With HSE, we obtain for Ca2STe (P4/mmm) a calculated lowest direct bandgap of 2.668 eV. With optB88-vdW, we obtain for 1T-HfS2 (P-3m1) (at 8 GPa) (remark: without LO-TO splitting) a highest-frequency Γ mode without LO–TO splitting of 370 cm^-1. When HfS2 (P-3m1) at ambient pressure is measured, the highest zone-centre phonon is 338 cm⁻¹ (Raman at room temperature). With GGA-PBEsol, we obtain for ordered Cs₁.₅Rb₀.₅Te (P-4m2) a C13 of 8.13 GPa, a C33 of 18.55 GPa, a C44 of 4.12 GPa, a Poisson's ratio ν_H in the Hill approximation of 0.328, a longitudinal acoustic velocity (polycrystalline average) of 2.185 km s⁻¹ and a transverse wave speed c_T in a polycrystalline solid of 1.105 km s⁻¹. With HSE06+BSE, we obtain for ordered Ga₀.₅Al₀.₅N (P4/nmm) (at 4 GPa) an index of refraction at 589 nm (excitons included) of 2.458. With HSE, we obtain for Y2AuO2 (I4/mmm) a density of states within about 0.2 eV of the Fermi energy of 0.150 states/eV per atom. Calculations on KMg₂BO₃Cl₂ (R32) with SevenNet-l3i5+D3(BJ) (machine-learned potential) yield an arithmetic mean of the Voigt and Reuss shear moduli of 12.23 GPa, an E_Hill of 31.93 GPa, a C11 of 82.48 GPa, a C12 of 31.16 GPa, a C13 of 14.85 GPa and a C33 of 21.31 GPa. With HSE, we obtain for FeCo₄Mn (P3m1) a calculated bandgap energy of 0.0 eV. Calculations on Cs2CaBrClI2 (Immm) with r2SCAN+D3(BJ) yield a formation energy of -2.3 eV per atom. With r²SCAN, we obtain for SnPb₄S₂Se₃ (Imm2) a formation energy of -0.6 eV per atom. With r²SCAN, we obtain for AgLiIn₂Se₄ (I-4) (remark: doubtful) an ε_s of 9. With r²SCAN, we obtain for MgCd₂BeTe₄ (Pm) a volume per atom of 31 Å^3/atom. Calculations on ZnIn₄As₄Se (R3m) with r²SCAN yield a calculated bandgap energy of 0.2 eV.